First-principles data

| crystal | symmetry | case | theory | remark | result | observed |
|---|---|---|---|---|---|---|
| CsMoF3 | Pm-3m | - | PBEsol | - | magnetic moment 0.77 μB/atom | - |
| Nb2S2TeSe | R3m | +1.5% biaxial strain in the (0001) plane | rev-vdW-DF2 | doubtful: it includes the strain energy of another functional's geometry | strain energy per atom -2.853 meV/atom | - |
| Co5Ag2Cu | P3m1 | - | LDA (VWN) | - | density of states within about 0.2 eV of the Fermi energy 0.895 states/eV per atom; spin polarization near EF -60.97 %; max. atomic spin moment ms 1.645 μB | - |
| monoclinic MgZn₃S₄ | Pm, No. 6 | uniaxial ε_[010] = +2.4%, ε⊥ = 0 | PBEsol | - | strain energy per atom 3.639 meV/atom; applied uniaxial stress (σ > 0 for tension) 2.582 GPa | - |
| rock salt thallium bromide | - | - | AM05 | - | volume per atom 36.1 Å3/atom | TlBr (Pm-3m): volume = 31.52 Å³/atom (diffraction) |
| cubic AlN (aluminum nitride) | F-43m, No. 216 | uniaxial ε_[111] = +1.5%, ε⊥ = 0 | PBEsol+D3(BJ) | - | strain energy per atom 3.138 meV/atom; applied uniaxial stress (σ > 0 for tension) 6.441 GPa | - |
| B2AlP2As | P3m1 | - | PET-MAD-S 1.6 (machine-learned potential) | without LO-TO splitting | top zone-centre optical mode 748 cm⁻¹ | - |
| wurtzite InAs | P63mc | +3% biaxial strain in the (0001) plane | PBE | - | strain energy per atom 15.58 meV/atom; average in-plane normal stress (+ tensile, − compressive) 2.873 GPa | - |
| TaNbO4 | Cmmm | - | PBE | - | volume per atom 12.0 Å3/atom | - |
| 4H-gold | P6₃/mmc, No. 194 | - | PBEsol | - | density of states at the Fermi energy 0.298 states/eV per atom | - |
| triclinic Zn₄SiGe₃N₈ | P1, No. 1 | +2.4% axial strain in the [010] direction | PBE+D3(BJ) | - | hole conductivity effective mass (directional harmonic mean) 0.902 mₑ | - |
| tetragonal Ba₂HfReO₆ | P4/mmm, No. 123 | - | PET-OMat-S (machine-learned potential) | - | volume per atom 14.1 Å3/atom | - |
| trigonal InAlPAs | P3m1, No. 156 | under biaxial strain of +0.5% in the (0001) plane | GFN1-xTB (tight binding) | - | volume per atom 23.9 Å3/atom | - |
| rhombohedral InAlNAs | R3m, No. 160 | - | PBEsol | - | volume per atom 18.7 Å3/atom | - |
| matlockite-type BaFI | - | -0.75% axial strain in the [110] direction | r²SCAN | - | theoretical band gap Eg 4.51 eV | - |
| R8 silicon | - | - | SCC-DFTB (tight binding) | - | longitudinal acoustic velocity (polycrystalline average) 8.435 km/s; transverse sound velocity vt of the polycrystalline aggregate 4.910 km/s; Debye characteristic temperature from elastic data 617.0 K | Si (Fd-3m): longitudinal speed of sound = 8429 m/s, Debye temperature = 658 K (value at 0 K); Si (cubic, Fd-3m): transverse speed of sound = 5.344 km/s (0 K) |